First-principles data

| compound | symmetry | system | experiment | method | remark | atomic volume [Å³/atom] |
|---|---|---|---|---|---|---|
| La4BiSbO4 | P4/mmm | 1 + 1 superlattice | - | r2SCAN meta-GGA | - | 23 |
| trigonal ordered Ba0.5Sr0.5MnO3 | P-3m1 | 2/2 superlattice | - | r2SCAN meta-GGA | not the ground state | 13 |
| trigonal ordered Mo0.5W0.5N | P3m1 | 4/4 superlattice | - | PET-OMat-S (machine-learned potential) | - | 10 |
| hexagonal HfZrSO | P-6m2 | 2/2 superlattice | - | optB88-vdW | - | 15 |
| monoclinic Si3GeSn2 | Cm | - | - | DFT (PBEsol) | - | 25 |
| orthorhombic InGaAlAs2Sb | Pmm2 | 1/1 superlattice | - | DFT (PBE) | - | 28 |
| TaVC2 | Imm2 | - | - | DFT (PBEsol) | - | 10 |
| trigonal ordered Sn0.125Ge0.125Si0.75 | P3m1 | 1/1 superlattice | - | DFT (PBEsol) | - | 22 |
| LaSiGe | I-4m2 | 1 + 1 superlattice | - | PET-MAD-S 1.6 (machine-learned potential) | - | 22 |
| trigonal ordered Cd0.5Zn0.5S | P3m1 | - | - | Stillinger-Weber (force field) | - | 22 |
| half-Heusler MgCuSn | - | - | volume 20.09 Å³/atom (diffraction) | r2SCAN meta-GGA | - | 20 |
| cubic CaBr2 | Fm-3m | - | CaBr2 (Pnnm): volume 32.74 Å³/atom (diffraction) | CHGNet 0.3.0 (machine-learned potential) | - | 30 |
| Ba6PNBi2 | P-6m2 | 2 + 2 superlattice | - | PET-OMat-S+D3(BJ) (machine-learned potential) | - | 37 |
| hexagonal HfMoN2 | P-6m2 | - | - | PET-MAD-S 1.6 (machine-learned potential) | - | 11 |
| hexagonal ScGaO3 | P6_3/mmc | - | - | DFT (PBE) | - | 11 |
| NbVO4 | Cmmm | 1 + 1 superlattice | - | DFT (PBEsol) | - | 11 |
| Al4SbAsBi2 | P-4m2 | 2 + 2 superlattice | - | MACE-MPA-0 (machine-learned potential) | - | 30 |
| rhombohedral ordered AlP0.5Sb0.5 | R3m | - | - | DFT-LDA | - | 24 |
| trigonal Be2YNbSi2 | P-3m1 | - | - | DFT (PBE) | - | 15 |
| 4H-ZnSe | P6_3mc | - | ZnSe (F-43m): volume 22.55 Å³/atom (diffraction) | PBE+D3(BJ) | - | 23 |
| trigonal ordered MoSe1.5Te0.5 | P3m1 | - | - | PBE+D3(BJ) | - | 21 |
| monoclinic ordered Cd0.5Mg0.25Zn0.25Se0.25Te0.75 | Pm | 1/1 superlattice | - | DFT (PBE) | - | 32 |
| hexagonal Nb2CN | P-6m2 | 1/1 superlattice | - | WC | - | 11 |
| InGaSe2 | Pmn21 | - | - | DFT (PBEsol) | - | 24 |
| In2Ga2P2BiSb | P3m1 | 2 + 2 superlattice | - | DFT (PBEsol) | - | 28 |
| rhombohedral Bi2ScAlO6 | R3 | 1/1 superlattice | - | SevenNet-0 (machine-learned potential) | - | 13 |
| tetragonal ordered Mg0.5Zn0.5O | P-4m2 | - | - | DFT-LDA | - | 11 |
| monoclinic ordered SnS0.25Se0.75 | Pm | - | - | DFT-LDA | - | 25 |
| monoclinic Co2NiPdSi3Ge | Pm | 2/2 superlattice | - | MACE-MPA-0 (machine-learned potential) | - | 13 |
| cubic CoTa2 | Fm-3m | - | CoTa2 (I4/mcm): volume 15.49 Å³/atom (diffraction) | DFT (PBEsol) | - | 17 |
| hexagonal TiMoSe4 | P-6m2 | - | - | GFN1-xTB (tight binding) | doubtful: it relaxed to a cell whose proportions differ from the given one's by over 8% | 20 |
| monoclinic ZrSnS4 | C2/m | - | - | DFT-LDA | - | 21 |